Calculated properties

Within DFT-PBEsol, TaCo2Al (P4/mmm) is found to have a bulk modulus B0 of 198 GPa.

Within DFT (LDA), Nb2CSi (R-3m) is found to have an electronic DOS in a window of about ±0.2 eV centered on the Fermi energy of 0.651 states/eV per atom and a ⟨vF⟩ of 4.384 10⁵ m/s.

Within SevenNet-0 (machine-learned potential), ordered SnS1.25Se0.75 (Cm) ((001) plane strained biaxially by -2.4%, remaining dimensions unchanged) is found to have a strain energy Es of 7.296 meV/atom and an average in-plane normal stress (+ tensile, − compressive) of -2.022 GPa.

ordered Ca0.75Sr0.25 (Pm-3m) was studied in MACE-MPA-0 (machine-learned potential), where its bulk modulus B0 equals 16 GPa.

Ag (Im-3m) was studied in DFT-PBE (remark: doubtful: it includes the strain energy of another functional's geometry), where its structural energy difference ΔE relative to the fcc phase equals 25.36 meV/atom.

ordered AlAs0.25Sb0.75 (P-43m) was studied in PBE+D3(BJ), where its bulk modulus B0 equals 58 GPa.

Within MS2, Cu2Co3Ni3 (P-4m2) (remark: doubtful: it includes the strain energy of another functional's geometry) is found to have a ΔHf of 0.03 eV atom⁻¹.

Within EAM (force field), Co3Fe (C2/m) is found to have a bulk modulus B0 of 164 GPa.

cubic K2SiF6 (Fm-3m) (+1% biaxial strain in the (001) plane) was studied in DFT-PBE, where its crystallographic density Dx equals 2.545 g/cc, its avg. NN distance rNN equals 1.992 Å, its minimum first-shell distance around Si equals 1.715 Å, its longest Si bond length in the first coordination shell equals 1.719 Å and its lattice strain perpendicular to the (001) planes equals -0.837 %. When unstrained K2SiF6 (cubic, Fm-3m) is measured, the density is 2.665 g/cm³ (290 K).

Within DFT-PBE, CoNi2Cu (R3m) (-2.4% uniaxial strain along [11-20]) is found to have an electronic DOS in a window of about ±0.2 eV centered on the Fermi energy of 1.083 states/eV per atom, a ⟨vF⟩ of 2.854 10⁵ m/s, a spin polarisation in the vicinity of the Fermi level of -66.11 %, a largest on-site spin moment of 1.662 μ_B, a strain energy Es of 5.425 meV/atom and a uniaxial stress σ (positive in tension) of -6.698 GPa.

wurtzite InN (P63mc) was studied in DFT (LDA), where its lowest q = 0 optical phonon frequency ν_opt (minus sign if imaginary) equals 85.24 cm⁻¹.

Within DFT-PBEsol, Sc5AlN6 (P4/mmm) is found to have a crystallographic density Dx of 4.306 g/cc, an avg. NN distance rNN of 2.149 Å, a length of lattice vector a of 3.134 Å, a c of 13.19 Å and a mean bond length between the Al site and its 6 nearest neighbours of 2.165 Å.

LuGa2AlO6 (Cm) was studied in DFT-PBEsol, where its mean bond length between the Lu site and its 6 nearest neighbours equals 2.202 Å.

Within DFT-PBE, a 2D form of AgGaSSe is found to have a calculated VBM–CBM gap of 0.00 eV.

Within DFT-PBE, VOTe (Cmmm) is found to have an electronic DOS in a window of about ±0.2 eV centered on the Fermi energy of 0.740 states/eV per atom and a spin polarisation in the vicinity of the Fermi level of 75.85 %.

Sn3S2Se (I4/mmm) was studied in DFT-PBEsol, where its crystallographic density Dx equals 5.643 g/cc, its avg. NN distance rNN equals 2.859 Å, its length of lattice vector a equals 4.106 Å, its c equals 17.43 Å and its mean bond length between the Sn site and its 6 nearest neighbours equals 2.904 Å.

ilmenite TiFeO3 (R-3) was studied in DFT-r2SCAN, where its electronic DOS in a window of about ±0.2 eV centered on the Fermi energy equals 0.192 states/eV per atom, its spin polarisation in the vicinity of the Fermi level equals -100 % and its largest on-site spin moment equals 3.712 μ_B. Measurements on it find an ordered moment of 4 μB (for Fe, approximate, neutron diffraction).

α-GeSe was studied in r2SCAN+rVV10 (remark: doubtful: it includes the strain energy of another functional's geometry), where its ΔHf equals -0.20 eV atom⁻¹. Experimentally, it has a formation enthalpy of -50.3 kJ/mol (298.15 K, fluorine combustion calorimetry).

Within DFT-PBEsol, ordered Hf0.5Zr0.5N (P4/mmm) (at p = 9 GPa) is found to have a length of lattice vector a of 3.167 Å, a c of 4.475 Å, a crystallographic density Dx of 11.02 g/cc, an avg. NN distance rNN of 2.237 Å, a minimum first-shell distance around Zr of 2.237 Å and a longest Zr bond length in the first coordination shell of 2.239 Å.

Fe4N (Pm-3m) was studied in MACE-MPA-0 (machine-learned potential), where its mean atomic volume equals 10.8 A^3/atom. As measured, Fe4N (P-43m) has a volume of 10.89 Å³/atom (diffraction).

ordered NiGe0.25Si0.75 (Pm) was studied in r2SCAN+rVV10, where its electronic DOS in a window of about ±0.2 eV centered on the Fermi energy equals 0.248 states/eV per atom.

Within r2SCAN+rVV10, Sn4S2TeSe (Pm) is found to have a mean atomic volume of 27.5 A^3/atom.

Within PET-OMat-S (machine-learned potential), Co10NiPd (P3m1) is found to have a bulk modulus B0 of 161 GPa.

MgCd4Zn3O8 (Pm) (-2.4% uniaxial strain along [001]) was studied in HSE06@PBE, where its calculated Eg^dir equals 1.820 eV.

Cu2ScAlO4 (P-6m2) (+3% biaxial strain in the (11-20) plane) was studied in MACE-MPA-0 (machine-learned potential), where its strain energy Es equals 19.17 meV/atom and its average in-plane normal stress (+ tensile, − compressive) equals 8.371 GPa.

Within DFT-PBEsol, CuCrO2 (C2/m) (remark: doubtful: it includes the strain energy of another functional's geometry) is found to have a ΔHf of -1.50 eV atom⁻¹. In experiments on CuCrO2 (delafossite 3R, R-3m), the formation enthalpy is -1.738 eV/atom (powder, 298 K, third-law analysis of literature emf data with measured heat capacity).

Within DFT-PBE, Ba4AlFeNb2O12 (Amm2) is found to have a mean atomic volume of 13.6 A^3/atom.

Pb2ZrSnO6 (Pmm2) was studied in DFT-PBEsol, where its energy difference ΔE with respect to the Imm2 ordered configuration equals 8.136 meV/atom.

Within r2SCAN+D3(BJ)-ATM, MoSeTe (R3m) ([1-100]–[0001] shear strain: +4.5%) (remark: doubtful) is found to have a CBM effective mass of 0.62 m₀.

Within revPBE+D3(BJ), ordered In0.5Ga0.5AlS3 (R3) (remark: doubtful: it includes the strain energy of another functional's geometry) is found to have a ΔHf of -0.97 eV atom⁻¹.

Within mBJ, Pb2ZrTiO6 (R3m) (+1% biaxial strain in the (0001) plane) is found to have a direction-averaged hole mass mh (harmonic mean) of 0.768 m₀.

L12 NbCo3 (at p = 7.5 GPa) was studied in DFT-PBEsol, where its electronic DOS in a window of about ±0.2 eV centered on the Fermi energy equals 0.926 states/eV per atom, its ⟨vF⟩ equals 2.788 10⁵ m/s, its G_Hill equals 157.5 GPa, its VRH Young's modulus equals 401.3 GPa, its elastic constant C11 equals 447.1 GPa and its elastic constant C12 equals 221.3 GPa.